DFT results

Crystal & Symmetry & System & experimental value & Functional & Remark & Calculated band gap [eV] \\
\hline
Pb2CdBr6 & P-31m & -1.5% uniaxial strain along [11-20] & - & HSE06 hybrid DFT & - & 3.64 \\
Rb$_3$SbF$_6$ & R3 & +2% equibiaxial strain in (0001) & - & DFT (PBEsol) & - & 4.38 \\
CaCu3PdZn2 & Fmm2 & +0.8% biaxial strain in the (001) plane & - & r2SCAN meta-GGA & - & 0.00 \\
Ta$_3$CrAl$_2$C$_2$ & P3m1 & +2% equibiaxial strain in (0001) & - & HSE06 hybrid DFT & - & 0.00 \\
tetragonal NdCu2GeP & I4mm & - & - & DFT (PBEsol) & - & 0.00 \\
C8H7Cl4N2O2 & P21/m & at 3 GPa & - & HSE06+D3(BJ) & - & 0.00 \\
Mg$_3$Pd$_4$Al & I4/mmm & - & - & r2SCAN+SOC & - & 0.00 \\
LaAlS$_3$ & R$\bar{3}$c & +3% [1$\bar{1}$00] uniaxial strain & - & MN15 & doubtful: the cells may differ in a second way, such as a distortion that only some of them made, so their differences needn't come from the stated change & 4.13 \\
UPtCu4 & F-43m & - & - & DFT (PBEsol) & doubtful: the gap is so narrow that the bands may be crossed or inverted & 0.09 \\
SrCu2GeO4 & P3221 & - & - & DFT (PBEsol) & - & 0.49 \\
Cu$_3$FeS$_4$ & I$\bar{4}$2m & - & - & r2SCAN meta-GGA & - & 0.00 \\
Cs$_2$InSb & P2$_1$/m & +1% [010] uniaxial strain & - & DFT (PBEsol) & - & 0.26 \\
BaSr$_2$O$_3$ & C2/c & - & - & HSE06 hybrid DFT & - & 4.17 \\
MoRu & R$\bar{3}$m & keeping the MoAg lattice & unstrained Mo0.5Ru0.5 (alloy): band gap 0 eV (a metal, no gap) & N12 & - & 0.00 \\
Sc$_4$PdPt$_2$Ga & R$\bar{3}$m & -0.75% [0001] uniaxial strain & - & HISS & - & 0.00 \\
ordered Sn$_{0.2}$Ge$_{0.8}$Se & Immm & +2% strain along the [001] axis, no transverse cell relaxation & - & SOGGA11 & - & 0.00 \\
Sc2S2Te & Immm & +1.5% biaxial strain in the (001) plane & - & GW (G0W0@r2SCAN) & - & 2.22 \\
HfSnPtTe$_6$ & P3m1 & - & - & HSEsol & - & 0.00 \\
CuBiO2 & P21/m & - & - & PBE0 & doubtful: the step to a band edge, which was taken from another method's bands, may not hold here & 2.47 \\
ordered Hf$_{0.5}$Ti$_{0.5}$CoB$_3$ & C2/m & under 10 GPa & - & HISS & - & 0.00 \\
CaMgSb$_2$ & I4/mmm & - & - & HSE06 hybrid DFT & - & 0.00 \\
HfZrSnSe6 & P3m1 & - & - & HSE06 hybrid DFT & - & 0.00 \\
Mn$_2$CoGe & F$\bar{4}$3m & under 4 GPa & - & DFT (PBEsol) & - & 0.00 \\
tetragonal SrTiO$_3$ & I4/mcm & - & band gap 3.26 eV (perovskite, single crystal, 3 K, optical absorption) & r2SCAN+rVV10 & - & 2.27 \\